DFT results

compound & measured & theory & average volume per atom [A^3/atom] \\
\hline
rocksalt CrN & volume 8.92 Å³/atom (diffraction) & r2SCAN-L & 9 \\